Calculated properties

PBEsol gives neutral Si_Ge (site 4 of 7) in Ge7 Si3 (Cm) (supercell size: 30 atoms) (remark: doubtful: the k-points may have missed a band edge, or a crossing of bands) a calculated largest eigenvalue gap in the neighborhood of the Fermi level of 0.467 eV and a calculated energy of the lowest unoccupied state relative to the highest occupied state of 0.467 eV. r2SCAN gives Ag_Pb (7-fold site) in O9 Pb3 Ti1 Zr2 (Cm) (substituted fraction x = 1/9) a calculated largest eigenvalue gap in the neighborhood of the Fermi level of 2.793 eV and a calculated energy of the lowest unoccupied state relative to the highest occupied state of 0.429 eV. HSE06 gives Ti_Bi in As1 Bi1 Ca2 O6 (Cmc21) (substituted fraction x = 1/4) a calculated largest eigenvalue gap in the neighborhood of the Fermi level of 3.179 eV, a calculated energy of the lowest unoccupied state relative to the highest occupied state of 3.179 eV, a net magnetic moment of the simulation cell (spin only) of 1 μ_B and a max. atomic spin moment ms of 0.623 μ_B. rMS-RPBEl predicts that K_Sr in Ruddlesden-Popper strontium orthotitanate (substituted fraction x = 1/10) has a calculated largest eigenvalue gap in the neighborhood of the Fermi level of 2.319 eV and a calculated energy of the lowest unoccupied state relative to the highest occupied state of 0.000 eV. Measurements on Sr2TiO4 (I4/mmm) find an optical gap of 3.46 eV (from a Tauc plot for an indirect gap, at an unstated temperature, by diffuse reflectance, on a powder). r²SCAN0 predicts that Cl_F (5-fold site) in F5 Fr1 Mn1 Rb1 (Pmmm) (substituted fraction x = 1/20) has a calculated largest eigenvalue gap in the neighborhood of the Fermi level of 4.884 eV, a calculated energy of the lowest unoccupied state relative to the highest occupied state of 4.884 eV, a net magnetic moment of the simulation cell (spin only) of 0.000 μ_B and a max. atomic spin moment ms of 3.495 μ_B. RS-DDH predicts that Se6 Sn2 Zr1 (P-3m1) has a calculated largest eigenvalue gap in the neighborhood of the Fermi level of 1.008 eV and a calculated energy of the lowest unoccupied state relative to the highest occupied state of 1.008 eV. r²SCAN+D3(BJ)-ATM predicts that N3 W1 Y1 (P21/m) has a calculated largest eigenvalue gap in the neighborhood of the Fermi level of 1.704 eV and a calculated energy of the lowest unoccupied state relative to the highest occupied state of 1.704 eV. PBEsol gives Rb_Cs in Ce1 Cs1 Cu1 S3 (Cmcm) (doped with 25% rubidium) a calculated largest eigenvalue gap in the neighborhood of the Fermi level of 0.822 eV and a calculated energy of the lowest unoccupied state relative to the highest occupied state of 0.822 eV. r2SCAN predicts that Si_O in NaCl-type barium monoxide (doped with 6.25% silicon) has a calculated largest eigenvalue gap in the neighborhood of the Fermi level of 0.669 eV and a calculated energy of the lowest unoccupied state relative to the highest occupied state of 0.000 eV. In the lab, undoped BaO (Fm-3m) shows a band gap of 4.2 eV (single crystal). HISS gives In_Ge in a sheet of germanium monosulfide (GeS) (substituted fraction x = 1/16) a calculated largest eigenvalue gap in the neighborhood of the Fermi level of 1.839 eV, a calculated energy of the lowest unoccupied state relative to the highest occupied state of 1.839 eV, a net magnetic moment of the simulation cell (spin only) of 1 μ_B and a max. atomic spin moment ms of 0.221 μ_B. HSE06 gives a neutral Al vacancy (site 3 of 3) in InAlP2 (Pmm2) (24-atom cell) a calculated largest eigenvalue gap in the neighborhood of the Fermi level of 1.651 eV and a calculated energy of the lowest unoccupied state relative to the highest occupied state of 0.000 eV. Experimentally, Al0.5In0.5P (alloy, F-43m) has a smallest direct gap of 2.69 eV (film, 5 K). HSE06 predicts that a two-dimensional (2D) nanosheet of Mo1 S2 Se2 W1 has a calculated largest eigenvalue gap in the neighborhood of the Fermi level of 2.201 eV and a calculated energy of the lowest unoccupied state relative to the highest occupied state of 2.201 eV. SOGGA11 predicts that Cd_Sn in herzenbergite (tin(II) sulfide) (substituted fraction x = 1/16) has a calculated largest eigenvalue gap in the neighborhood of the Fermi level of 0.610 eV and a calculated energy of the lowest unoccupied state relative to the highest occupied state of 0.610 eV. Measurements on undoped SnS (Pnma) find a band gap of 1.01 eV (powder, diffuse reflectance spectroscopy). SCAN gives Cs_Rb in Al1 H6 Li1 Rb2 (Fm-3m) (substituted fraction x = 1/8) a calculated largest eigenvalue gap in the neighborhood of the Fermi level of 2.787 eV and a calculated energy of the lowest unoccupied state relative to the highest occupied state of 2.787 eV. GW (G0W0 from r²SCAN) gives neutral Li_Y in yttrium lithium fluoride (LiYF4) (I41/a) (supercell size: 24 atoms) (remark: doubtful: the cell, or its vacuum, may be too small for this result) a calculated largest eigenvalue gap in the neighborhood of the Fermi level of 5.737 eV and a calculated energy of the lowest unoccupied state relative to the highest occupied state of 4.663 eV. When undoped LiYF4 (I41/a) is measured, the band gap is 10.5 eV. HLE17 predicts that neutral H_i in Cd2 In1 O6 Sb1 (R3) (supercell size: 30 atoms) has a calculated largest eigenvalue gap in the neighborhood of the Fermi level of 1.290 eV and a calculated energy of the lowest unoccupied state relative to the highest occupied state of 0.000 eV.